rhombohedral AgBiSe2 (R-3m): calculated and measured properties

Lattice constant a
- calculated, HSE06: 4.163 Å
- calculated, PBE: 4.198 Å
- calculated, r2SCAN: 4.169 Å
- calculated, PBEsol: 4.133 Å
- measured: 4.165 Å (diffraction)

Volume
- calculated, PET-MAD-S 1.6 (machine-learned potential): 24.91 Å³/atom
- calculated, r2SCAN+rVV10: 24.39 Å³/atom
- calculated, PBE+D3: 24.52 Å³/atom
- calculated, optB86b-vdW: 24.6 Å³/atom
- calculated, r2SCAN: 24.85 Å³/atom
- calculated, PBE: 25.25 Å³/atom
- calculated, LDA: 23.3 Å³/atom
- calculated, HSEsol: 23.92 Å³/atom
- calculated, revPBE+D3(BJ): 23.63 Å³/atom
- calculated, PBEsol: 23.75 Å³/atom
- calculated, MACE-MPA-0 (machine-learned potential): 25.32 Å³/atom
- calculated, vdW-DF-cx: 24.61 Å³/atom
- calculated, HSE06: 24.9 Å³/atom
- calculated, PET-OMat-S (machine-learned potential): 25.25 Å³/atom
- measured: 24.77 Å³/atom (diffraction)

Lattice constant c
- calculated, PBE: 19.86 Å
- calculated, HSE06: 19.88 Å
- calculated, r2SCAN: 19.8 Å
- calculated, PBEsol: 19.28 Å
- measured: 19.793 Å (diffraction)